Simulation summary

* Ba2CaMoO6 (C2/m), neutral O vacancy (5-fold site), 30-atom cell: r2SCAN50 (remark: doubtful: a hybrid seldom loses a moment, so this one has probably kept a false state from its start) calculated widest gap near the Fermi level 3.296 eV, calculated gap between filled and empty levels 3.296 eV, net spin moment of the cell 0.000 μB, largest spin moment on one atom 0.610 μB
* InGaAsSb (P2221), neutral As vacancy, 32-atom cell: HSE06 calculated widest gap near the Fermi level 0.828 eV, calculated gap between filled and empty levels 0.000 eV
* Ga₈TeSe₅S₂ (P1): HSE06+D3(BJ) calculated widest gap near the Fermi level 1.789 eV, calculated gap between filled and empty levels 1.789 eV
* CsRbHOCl (Cm), neutral H vacancy (V_H), 30-site supercell: HSEsol (remark: doubtful) calculated widest gap near the Fermi level 3.266 eV
* In₄AsSb₃ (Pm), neutral As vacancy (V_As), 32-site supercell: HSE06 calculated widest gap near the Fermi level 0.239 eV, calculated gap between filled and empty levels 0.000 eV
* BaAl₄O₇ (C2/c), Si substituting for Al (Si_Al) (site 2 of 2), 1 of 8 replaced: HSE06 calculated widest gap near the Fermi level 4.851 eV, calculated gap between filled and empty levels 0.000 eV
* chalcopyrite magnesium germanium phosphide, Pt substituting for Mg (Pt_Mg), 1 of 8 replaced: HSE06 (remark: doubtful) calculated widest gap near the Fermi level 0.798 eV [lab value: undoped MgGeP2 (sphalerite, F-43m): band gap 2.0 eV]
* SnGeTe2 (C2): optB88-vdW calculated widest gap near the Fermi level 0.222 eV, calculated gap between filled and empty levels 0.222 eV
* Bi₂SSeI₂, Te substituting for I (Te_I) (site 2 of 2) in a sheet, 1 of 12 replaced: PBEsol calculated widest gap near the Fermi level 1.489 eV, calculated gap between filled and empty levels 0.055 eV
* zinc-blende ZnS (F-43m), Se substituting for Zn, 1 in 27: HSE06 calculated widest gap near the Fermi level 2.270 eV, calculated gap between filled and empty levels 2.270 eV [lab value: undoped ZnS (cubic, F-43m): band gap 3.8 eV (single crystal)]
* PNF₂ (Cmc2₁): HSE06+D3(BJ) calculated widest gap near the Fermi level 7.554 eV, calculated gap between filled and empty levels 7.554 eV
* rock salt PbTe, Pb-site Er, 1 in 16: HLE16 (remark: doubtful) calculated widest gap near the Fermi level 0.870 eV [lab value: undoped PbTe (rock salt, Fm-3m): band gap 0.19 eV (4 K, earlier experiment)]
* scheelite-type strontium molybdate, Ta substituting for Mo (Ta_Mo), 1 of 4 replaced: MS-PBEl (remark: doubtful: the cell may not be fully relaxed) calculated widest gap near the Fermi level 3.719 eV, calculated gap between filled and empty levels 0.000 eV
* strontium orthogermanate (Sr₂GeO₄) (P2₁/c), Au substituting for Ge (Au_Ge), 1 of 4 replaced: HSE06 calculated widest gap near the Fermi level 2.002 eV, calculated gap between filled and empty levels 1.429 eV, net spin moment of the cell 1 μB, largest spin moment on one atom 0.357 μB
* MgPb₂SnSe₄ (P1̄), neutral Se vacancy (V_Se) (next to 1 Mg, 3 Pb and 2 Sn), 32-site supercell: HSEsol calculated widest gap near the Fermi level 0.724 eV, calculated gap between filled and empty levels 0.724 eV
* ScInGaN3 (P-3m1): HSE06 calculated widest gap near the Fermi level 2.767 eV, calculated gap between filled and empty levels 2.767 eV
* coesite (silica) (C2/c), Mg substituting for Si (Mg_Si) (site 2 of 2), 1 of 8 replaced: B3PW91 calculated widest gap near the Fermi level 4.907 eV, calculated gap between filled and empty levels 2.184 eV, net spin moment of the cell 2 μB, largest spin moment on one atom 0.645 μB [lab value: undoped SiO2 (hexagonal, P3121): band gap 8.9 eV (direct)]
* InGa₇P₂As₆ (Cmm2): optB88-vdW calculated widest gap near the Fermi level 0.541 eV, calculated gap between filled and empty levels 0.541 eV
* Ga₂Al₃As₅ (C2), neutral Al vacancy (V_Al) (site 2 of 2), 40-site supercell: PBEsol (remark: doubtful: the moment doesn't fit the electron count, so bands are partly filled on this k-mesh) calculated widest gap near the Fermi level 1.108 eV, calculated gap between filled and empty levels 0.000 eV
* Pb₂SSe (Cm): r2SCAN+rVV10 calculated widest gap near the Fermi level 0.571 eV, calculated gap between filled and empty levels 0.571 eV [lab value: PbS0.5Se0.5 (alloy, Fm-3m): band gap 0.33 eV (300 K)]
* Ga₃AlB₄N₈ (P3m1): HSEsol calculated widest gap near the Fermi level 4.522 eV, calculated gap between filled and empty levels 4.522 eV
* MgTiNi₂Sb₂ (I4̄2d), Te substituting for Sb (Te_Sb), 25% Te doping: r2SCAN+rVV10 calculated widest gap near the Fermi level 0.432 eV, calculated gap between filled and empty levels 0.000 eV [lab value: undoped MgTiNi2Sb2 (alloy, F-43m): band gap 0.22 eV (thermal activation of electrical conductivity)]
* KAgCdSe₂ (P1̄): ωB97X calculated widest gap near the Fermi level 6.933 eV, calculated gap between filled and empty levels 6.933 eV
* AlB₂N₃ (P4̄m2), Si substituting for B (Si_B) (site 2 of 2), 12.5% Si doping: MN15-L calculated widest gap near the Fermi level 3.246 eV, calculated gap between filled and empty levels 0.000 eV
* Cu₂NiSnO₄ (P2/m), Cd substituting for Cu (Cd_Cu) (site 1 of 2), 1 of 8 replaced: r2SCAN (remark: doubtful: the moment doesn't fit the electron count, so bands are partly filled on this k-mesh) calculated widest gap near the Fermi level 0.600 eV, calculated gap between filled and empty levels 0.000 eV
* YLuGe₂O₇ (C2), neutral Ge vacancy (V_Ge), 33-site supercell: DD-RSH-CAM (remark: doubtful) calculated widest gap near the Fermi level 4.665 eV
* GaAlPAs (P3m1): sX-LDA calculated widest gap near the Fermi level 1.665 eV, calculated gap between filled and empty levels 1.665 eV
* gallium phosphide (GaP), Ta substituting for Ga (Ta_Ga), 1 of 16 replaced: DD-r2SCANH (remark: doubtful) calculated widest gap near the Fermi level 1.313 eV [lab value: GaP (F-43m): band gap 2.2 eV (p-type)]
* Mg2TiO4 (P4122): N12 calculated widest gap near the Fermi level 3.406 eV, calculated gap between filled and empty levels 3.406 eV
* K2BaMo2O8 (R-3m), Nb substituting for Mo, 1 in 4: DD-RSH-CAM calculated widest gap near the Fermi level 3.468 eV, net spin moment of the cell 1 μB, largest spin moment on one atom 0.399 μB
* RbYIn₂Cl₆ (R3): PBEsol calculated widest gap near the Fermi level 3.469 eV, calculated gap between filled and empty levels 3.469 eV
* fergusonite LuNbO4 (C2/c), V substituting for Nb, 1 in 4: revPBE0 calculated widest gap near the Fermi level 5.163 eV, calculated gap between filled and empty levels 5.163 eV